We ran rev-vdW-DF2 on a (010) slab of SrCa2In2Ge (Cmcm, No. 63) (film thickness 11.7 Å) and found that its density of states within about 0.2 eV of the Fermi energy is 0.468 states/eV per atom.
When In7Al28As12S2Sb21 (P1) (middle pair) is calculated with PET-OMat-S (machine-learned potential), the binding energy Eb of the defect pair (negative for attraction) is 0.093 eV.
When the (11-20) surface of HfCu2 (P6/mmm) (6.3 Å film) is calculated with HSE03, the theoretical bandgap energy is 0.00 eV.
We ran HSE06 on BaSr2Mn2Si4O14 (C2, No. 5) and found that its lattice constant a is 14.67 Å, its b lattice parameter is 7.786 Å and its cell parameter along the c axis is 5.169 Å. Experimentally, it has a = 14.59, b = 7.769, c = 5.141 Å (diffraction structure determination, on the paper's own axes).
We ran r2SCAN+SOC on silver on the palladium site (AgPd) (next to 4 Al and 8 Pd) in TaPd6Al (P4/mmm, No. 123) (1-in-24 replacement) and found that its density of states within about 0.4 eV of the Fermi energy is 0.332 states/eV per atom.
We ran PBEsol on W2ReO9 (Cmmm, No. 65) and found that its density of states within about 0.4 eV of the Fermi energy is 0.156 states/eV per atom.
When a neutral palladium vacancy (VPd) (site 1 of 2) in Pd2SnTe3Se3 (Cm, No. 8) (27-atom simulation cell) is calculated with PBEsol, the density of states within about 0.4 eV of the Fermi energy is 0.482 states/eV per atom.
When the (111) surface of Cs2BiF6 (Fm-3m) (10.7 Å film) is calculated with r2SCAN+SOC (remark: doubtful: it includes the strain energy of another functional's geometry), the surface energy σ is 0.07 J/m².